{"compound": "HfSnS4", "space_group": "C2/m", "system": "sheet, 1 layer", "method": "DFT (LDA)", "remark": "doubtful: it includes the strain energy of another functional's geometry", "formation energy [eV/atom]": -1.00}
{"compound": "Mo3ReS8", "space_group": "Cm", "system": "sheet, 1 layer", "method": "PBE+D3(BJ)", "mean distance to the nearest neighbour [Å]": 2.393, "height between the outermost atoms [Å]": 3.296, "lattice constant a [Å]": 6.254, "lattice constant b [Å]": 10.94}
{"compound": "InGa5P2As4", "space_group": "P3m1", "method": "DFT-PBEsol", "calculated gap between filled and empty levels [eV]": 0.069}
{"compound": "D0a Ni3Nb(100) surface", "system": "4.3 Å thin film", "method": "DFT-PBE", "mean distance to the nearest neighbour [Å]": 2.453, "distance between the film's outermost nuclei [Å]": 2.147, "shortest distance between two atoms [Å]": 2.446}
{"compound": "Fe2CoNi", "space_group": "P4/mmm", "system": "(110) surface, 8.2 Å film", "method": "DFT (LDA)", "magnetic moment [μB/atom]": 1.99}
{"compound": "WHfO4", "space_group": "Cmmm", "system": "Cr substituting for W, 1 in 4", "method": "DFT-PBE", "net spin moment of the cell [μB]": 2.655, "largest spin moment on one atom [μB]": 2.912}
{"compound": "orthorhombic copper diselenide", "measured": "formation enthalpy = -43.1 kJ/mol (at 298 K, by calorimetry)", "method": "PET-OMat-S (machine-learned potential)", "formation energy [eV/atom]": -0.09}
{"compound": "SnTaSe4", "space_group": "P2/m", "method": "PBE+D3(BJ)", "lattice constant a [Å]": 5.909, "lattice constant b [Å]": 3.622, "lattice constant c [Å]": 6.772, "density [g/cm³]": 7.053, "mean distance to the nearest neighbour [Å]": 2.620, "β of the conventional cell [°]": 91.27}
{"compound": "anti-CdI2-type Ti2O", "space_group": "P-3m1", "system": "(10-11) surface, 11.4 Å film", "method": "DFT-PBE", "surface energy [J/m2]": 1.56}
{"compound": "HfTi2TaNb2N6", "space_group": "Pmm2", "method": "DFT (r2SCAN)", "density of states within about 0.4 eV of the Fermi level [states/eV per atom]": 0.377, "energy of mixing from HfTi2Nb3N6 and HfTi2Ta3N6 in the Pmm2 structure [meV/atom]": 5.532}
{"compound": "AgCu2Sn", "space_group": "Pmn21", "system": "(100) surface, 8.9 Å film", "method": "DFT (r2SCAN)", "remark": "doubtful: it includes the strain energy of another functional's geometry", "surface energy [J/m2]": 0.80}
{"compound": "ZnMg3O4", "space_group": "P3m1", "system": "zinc-site gold, 1 out of 4", "method": "HSEsol", "calculated widest gap near the Fermi level [eV]": 1.692, "calculated gap between filled and empty levels [eV]": 0.000, "net spin moment of the cell [μB]": 1, "largest spin moment on one atom [μB]": 0.339}